Simulation summary

We ran SevenNet-l3i5 (machine-learned potential) on Ba3TaTi2O9 in Cmmm (-0.5% uniaxial deformation along [001]) and found that its mean atomic volume is 13.6 Å³/atom. We ran rigid-ion Morse (force field) on SnGeSiO6 in P2 and found that its mean atomic volume is 18.0 Å³/atom. When Ba3HfZr2O9 in Cmmm (-0.5% biaxial strain in the (001) plane) is calculated with PET-OMAD-S (machine-learned potential), the mean atomic volume is 14.4 Å³/atom. When InAl3P4 in R3m (+1.5% biaxial strain parallel to (10-10)) is calculated with DFT-PBE, the mean atomic volume is 22.6 Å³/atom. We ran GFN1-xTB (tight binding) on rock salt InP in Fm-3m and found that its mean atomic volume is 20.1 Å³/atom. In experiments on InP (F-43m), the volume is 25.27 Å³/atom (diffraction). When NiFe in R-3m is calculated with DFT-PBE, the mean atomic volume is 11.3 Å³/atom. As measured, NiFe (P4/mmm) has a volume of 11.49 Å³/atom (diffraction). We ran DFT (LDA) on PbHfO2S in P4/mmm (at 12 GPa) and found that its mean atomic volume is 15.3 Å³/atom. When Mn7FeNi8 in Fmmm (-1% uniaxial deformation along [100]) is calculated with DFT-PBE, the mean atomic volume is 12.3 Å³/atom. We ran MACE-MPA-0 (machine-learned potential) on Ba2LaNbO6 in C2/m and found that its mean atomic volume is 16.7 Å³/atom. Measurements on it find a volume of 15.61 Å³/atom (300 K, diffraction). When KLiMnO3 in Cmcm is calculated with PBE+U, the mean atomic volume is 12.4 Å³/atom. When Ti2SiGe3 in C2 (+0.5% uniaxial deformation along [001]) is calculated with DFT (r2SCAN), the mean atomic volume is 15.4 Å³/atom. We ran DFT-PBEsol on KMo3S3 in P63/m (-0.5% biaxial strain parallel to (0001)) and found that its mean atomic volume is 20.5 Å³/atom. We ran DFT-PBEsol on BaSrTi2O6 in Imm2 and found that its mean atomic volume is 12.2 Å³/atom. When PdNiSi in F-43m is calculated with DFT (r2SCAN), the mean atomic volume is 14.3 Å³/atom. When ScGeSbTe4 in I-4m2 is calculated with DFT (LDA), the mean atomic volume is 28.9 Å³/atom. When Mg2PdZn in P4/mmm is calculated with DFT-PBE, the mean atomic volume is 16.9 Å³/atom. When Ga5AsSb4 in R3m is calculated with PET-OMAD-S (machine-learned potential), the mean atomic volume is 27.3 Å³/atom. When B2 FeCo is calculated with rev-vdW-DF2, the mean atomic volume is 11.2 Å³/atom. Experimentally, it has a volume of 11.66 Å³/atom (diffraction). We ran PET-OMAD-S (machine-learned potential) on MgCdZn2O4 in P3m1 (+1% uniaxial deformation along [11-20]) and found that its mean atomic volume is 12.9 Å³/atom. We ran DFT (r2SCAN) on Ruddlesden–Popper Ba3Sn2O7 and found that its mean atomic volume is 15.5 Å³/atom. We ran DFT-PBE on PbSn3S4 in R-3m (under 4.5 GPa pressure) and found that its mean atomic volume is 23.7 Å³/atom. We ran r2SCAN+D4 on P-AuBr (-4.5% uniaxial deformation along [100]) and found that its mean atomic volume is 27.6 Å³/atom. In the lab, unstrained AuBr (P42/ncm) shows a volume of 28.02 Å³/atom (diffraction). We ran DFT (r2SCAN) on WNi in P4/mmm (+0.8% biaxial strain parallel to (001)) and found that its mean atomic volume is 13.2 Å³/atom. When InAlN2 in P3m1 (+1.5% biaxial strain parallel to (0001)) is calculated with r2SCAN+rVV10, the mean atomic volume is 13.1 Å³/atom.